| formula | space group | case | functional | remark | result | experimental value |
|---|---|---|---|---|---|---|
| 2H-MoTe2 | - | (0001) in-plane biaxial strain of +1.5% | rev-vdW-DF2 | - | a-axis lattice constant 3.587 Å; c 13.95 Å; density ρ 7.500 g/cm3; average distance from each atom to its closest neighbor 2.742 Å; shortest Mo–neighbor distance in the first coordination shell 2.742 Å; largest Mo–ligand distance in the first coordination shell 2.742 Å | unstrained MoTe2 (hexagonal, P63/mmc): density 7.7 g/cm³ (298 K); unstrained MoTe2 (P63/mmc): a = 3.52, c = 13.91 Å (single crystal, 100 K, single-crystal X-ray diffraction) |
| BAl2Sb3 | I-4m2, no. 119 | - | SevenNet-l3i5 (machine-learned potential) | - | mean atomic volume 26.0 Å3/atom | - |
| Hf2ScLaO7 | C2, no. 5 | uniaxially strained by -0.8% along [010] | PBEsol | - | largest O–ligand distance in the first coordination shell 2.281 Å; average Poisson strain 0.139 % | - |
| CdPbS2 | Cm, no. 8 | - | r2SCAN+rVV10 | doubtful: it includes the strain energy of another functional's geometry | enthalpy of formation -0.64 eV atom⁻¹ | - |
| cubic CdS | F-43m, no. 216 | at 6 GPa | PBEsol | - | mean atomic volume 22.9 Å3/atom | CdS (F-43m) at ambient pressure: volume 24.81 Å³/atom (diffraction) |
| Al3GaIn2N6 | Cm, no. 8 | (001) in-plane biaxial strain of +0.75% | PBEsol | - | me* 0.20 m0 | - |
| TaN | P-62m | - | rev-vdW-DF2 | doubtful: the k-mesh, or the interpolation on it, may be too coarse | DOS within ~0.2 eV of EF 0.094 states/eV per atom | - |
| manganite (HMnO2) | - | at 8 GPa | PBEsol | - | magnetic moment per atom 0.00 μB/atom | - |
| AlGa3P4 | Cm, no. 8 | (010) in-plane biaxial strain of -2% | r2SCAN | - | a-axis lattice constant 12.54 Å; length of lattice vector b 3.904 Å; c 6.548 Å; density ρ 3.789 g/cm3; average distance from each atom to its closest neighbor 2.330 Å; shortest Ga–neighbor distance in the first coordination shell 2.329 Å | - |
| SnGeSi2O8 | Immm, no. 71 | uniaxially strained by -2% along [100] | PBE | - | theoretical lowest direct band-gap energy E_dir 2.508 eV | - |
| Fe2Co | R32 | -1.5% biaxial strain in the (0001) plane | PBEsol | - | mean atomic volume 9.6 Å3/atom | - |
| 1T-SnSe2 | P-3m1, no. 164 | under biaxial strain of -1.5% in the (0001) plane, other dimensions fixed | GW (G0W0@LDA) | - | theoretical lowest direct band-gap energy E_dir 1.512 eV | unstrained SnSe2 (CdI2 type, P-3m1): smallest direct gap 1.62 eV (single crystal, 300 K, forbidden direct transitions, optical absorption edge) |
| AgCaAs | P-62m, no. 189 | (0001) in-plane biaxial strain of +0.8% | PBE+D3(BJ) | - | lowest zone-center optical phonon frequency (negative if imaginary) 77.46 1/cm | - |
| WO3 | P4/nmm | -1% biaxial strain in the (001) plane | SevenNet-0 (machine-learned potential) | - | strain energy 4.229 meV/atom; average in-plane stress (σxx + σyy)/2 (tensile > 0) -4.663 GPa | - |
| In5PAs4 | I-4m2, no. 119 | - | GFN1-xTB (tight binding) | without LO-TO splitting | highest optical phonon frequency at Γ 334 1/cm | - |
| Sb2Se3 | Pnma, no. 62 | (100) in-plane biaxial strain of +2% | PBE+D3(BJ) | - | a-axis lattice constant 11.48 Å; length of lattice vector b 4.067 Å; c 11.55 Å; density ρ 5.915 g/cm3; average distance from each atom to its closest neighbor 2.686 Å; shortest Sb–neighbor distance in the first coordination shell 2.631 Å | Sb2Se3 (orthorhombic, Pnma): a = 11.775, b = 3.975, c = 11.626 Å (300 K, Pnma setting, powder XRD, on the paper's own axes); unstrained Sb2Se3 (orthorhombic, Pnma): density 5.81 g/cm³ (298 K) |
| Zr2Hf2C3N | R-3m, no. 166 | - | PBEsol | - | mean atomic volume 12.3 Å3/atom | - |
| Pb3CGe2 | I-4m2, no. 119 | - | vdW-DF-cx | - | DOS within ~0.2 eV of EF 0.321 states/eV per atom | - |
| inverse perovskite InLu3N | - | - | TPSS | - | theoretical Eg 0.00 eV | - |
| Mo3Gd2Si4 | P21/c, no. 14 | - | PBE+U | - | mean atomic volume 17.2 Å3/atom | - |
| In4CdZnSe8 | C2, no. 5 | uniaxially strained by +1% along [001] | PET-MAD-S 1.6 (machine-learned potential) | - | mean atomic volume 28.5 Å3/atom | - |
| Hf2N2O | C2/c, no. 15 | under biaxial strain of -3% in the (001) plane, other dimensions fixed | HSE06 | - | theoretical lowest direct band-gap energy E_dir 3.265 eV | - |
| ZnMgTe2 | Cm, no. 8 | - | HSE03 | doubtful: it includes the strain energy of another functional's geometry | relative energy vs. the Cm ordering with 58% heteroatomic pairs 5.950 meV/atom | - |
| 3C-SiC | F-43m, no. 216 | - | HSE06 | - | theoretical lowest direct band-gap energy E_dir 5.759 eV | smallest direct gap 6.0 eV (3C, 298 K) |
| W2S3Se | - | sheet, +1% biaxial strain in its plane | PW91 | - | directionally averaged hole effective mass (harmonic mean) 2.338 m0 | - |
| MoW2Te2SSe3 | - | 2D slab | PBEsol | - | me* 0.53 m0 | - |
| MgCdCl4 | - | sheet, +4% uniaxial strain in its plane, at right angles to a shortest lattice vector | PET-OMAD-S+D3(BJ) (machine-learned potential) | - | lowest zone-center optical phonon frequency (negative if imaginary) 66.89 1/cm | - |
| SnNbO4 | Cmmm, no. 65 | at 3 GPa | PBEsol | - | mean atomic volume 11.8 Å3/atom | - |
| Al5GaN6 | P31m, no. 157 | - | PBE | - | lowest zone-center optical phonon frequency (negative if imaginary) 202.4 1/cm; direction-averaged optical dielectric constant 4.739; directionally averaged long-wavelength refractive index 2.177; birefringence (ne − no) 0.046 | - |
| Al2InP3 | P3m1, no. 156 | uniaxially strained by -1% along [1-100] | HSE06@PBE | - | theoretical Eg 1.89 eV | - |
| Ru2Ni | Immm, no. 71 | - | r2SCAN | - | DOS within ~0.2 eV of EF 0.926 states/eV per atom; average band velocity magnitude at EF 3.942 10⁵ m/s | - |
| VAsI | P-6m2, no. 187 | - | optB88-vdW | doubtful: it includes the strain energy of another functional's geometry | enthalpy of formation -0.41 eV atom⁻¹ | - |